Compound	Symmetry	System	Theory	Remark	Maximum zone-center phonon frequency (no LO-TO splitting) [cm-1]	expt.
YTaO4	#115	on the lattice of InTaO4	PBE	without LO-TO splitting	653	unstrained YTaO4 (C2/c): highest zone-centre phonon 825 cm⁻¹ (powder, Raman at room temperature)
TiSiO4	Cmmm	-	PET-OMat-S (machine-learned potential)	without LO-TO splitting	829	-